Simulation summary

## V8Mn5Al3 (R3m)
r²SCAN results
average volume per atom: 13.8 A^3/atom

## CsMn2SbBr2 (P-1, no. 2)
r²SCAN+rVV10 results
average volume per atom: 32.7 A^3/atom

## Sc3Se5 (C2, no. 5)
r²SCAN+rVV10 results
average volume per atom: 23.9 A^3/atom

## LaAgSb2O5 (P-1, no. 2)
r²SCAN+rVV10 results
average volume per atom: 15.9 A^3/atom

## Mg10Mn9FeGe10O40 (R-3m, no. 166)
r²SCAN+U results
average volume per atom: 10.6 A^3/atom

## TaFe2As3 (C2/m, no. 12)
r²SCAN+rVV10 results
average volume per atom: 15.6 A^3/atom

## LaYHfSe5 (P4/nmm, no. 129)
r²SCAN+rVV10 results
average volume per atom: 27.6 A^3/atom

## Fe4Ru7PdSn4 (P-43m)
r²SCAN results
average volume per atom: 14.9 A^3/atom

## Y2MnBBi (Cm, no. 8)
r²SCAN+rVV10 results
average volume per atom: 21.8 A^3/atom

## AlTi4Mo16Se12S20 (P-43m, no. 215)
r²SCAN results
average volume per atom: 19.6 A^3/atom

## Pt2WO5 (Pm, no. 6)
r²SCAN results
average volume per atom: 13.9 A^3/atom

## Y3ThH6 (R-3m, no. 166)
r²SCANh results
average volume per atom: 13.9 A^3/atom

## P3N5 (triphosphorus pentanitride) (P21/c, no. 14)
r²SCAN results
average volume per atom: 11.3 A^3/atom
measured: P3N5 (Imm2): volume 9.25 Å³/atom (diffraction)

## KCd2MnO4(OH)4 (P-1, no. 2)
r²SCAN results
average volume per atom: 12.6 A^3/atom

## BiRuO4 (P1, no. 1)
HSE results
average volume per atom: 12.5 A^3/atom

## β-copper(I) iodide (P63mc, no. 186)
r²SCAN results
average volume per atom: 27.3 A^3/atom
measured: volume 28.51 Å³/atom (diffraction)